DFT (r2SCAN) gives RbIO3 in Pmn21 a calculated VBM–CBM gap of 3.11 eV. In experiments on RbIO3 (R3m), the optical gap is 4.0 eV (at an unstated temperature). hybrid DFT (HSE06) gives Pt4GaSb in P4/mmm a calculated VBM–CBM gap of 0.00 eV. DFT (r2SCAN) predicts that HfZr3P4 in P3m1 has a calculated VBM–CBM gap of 0.00 eV. DFT (r2SCAN) gives NaN3 in C2/m a calculated VBM–CBM gap of 4.49 eV. hybrid DFT (HSE06) gives InGaTeO6 in P-31c a calculated VBM–CBM gap of 3.40 eV. hybrid DFT (HSE06) predicts that Rb3ZnF6 in I4/m has a calculated VBM–CBM gap of 1.05 eV. DFT (r2SCAN) gives Ba2Ag2Al in C2/c a calculated VBM–CBM gap of 0.00 eV. GW (G0W0 from r²SCAN) predicts that La2CrO6 in C2/c has a calculated VBM–CBM gap of 3.92 eV. Experiment gives it a band gap of 2.39 eV (powder, diffuse reflectance absorption edge). hybrid DFT (HSE06) predicts that ZnIn2SnF6 in R-3 has a calculated VBM–CBM gap of 2.66 eV. r²SCAN+rVV10 gives Sr8Sb5Br in I-4 a calculated VBM–CBM gap of 1.38 eV. hybrid DFT (HSE06) predicts that RbCuRhCl6 in C2 has a calculated VBM–CBM gap of 2.41 eV. r²SCAN+U gives FrPuSbO6 in Imma a calculated VBM–CBM gap of 1.07 eV. hybrid DFT (HSE06) gives FeVO4 in I-4 a calculated VBM–CBM gap of 3.91 eV. Experimentally, FeVO4 (phase I, P-1) has a band gap of 2.1 eV. r²SCAN+rVV10 predicts that Bi4MnS7 in C2/m has a calculated VBM–CBM gap of 0.97 eV. GW (G0W0 from r²SCAN) predicts that CrBO3 in R-3c has a calculated VBM–CBM gap of 3.93 eV. hybrid DFT (HSE06) gives RbFe3P3O8F6 in C2/c a calculated VBM–CBM gap of 3.83 eV. hybrid DFT (HSE06) predicts that AgMnBr3 in C2/m has a calculated VBM–CBM gap of 3.47 eV. hybrid DFT (HSE06) predicts that C2H12GaN2O11P3 in Cc has a calculated VBM–CBM gap of 7.00 eV. DFT (r2SCAN) gives Mg4Au2Zn in R-3m a calculated VBM–CBM gap of 0.00 eV. hybrid DFT (HSE06) predicts that AgAu in Pmmn has a calculated VBM–CBM gap of 0.00 eV. hybrid DFT (HSE06) gives Sr7Ru6O21 in R3 a calculated VBM–CBM gap of 0.00 eV. hybrid DFT (HSE06) gives Cu3B2P2O9(HPO4)(OH)2 in Cc a calculated VBM–CBM gap of 3.71 eV. hybrid DFT (HSE06) gives Zr2Se3 in Cc a calculated VBM–CBM gap of 0.00 eV. hybrid DFT (HSE06) gives Li3CrH2O2 in Cmmm a calculated VBM–CBM gap of 4.23 eV.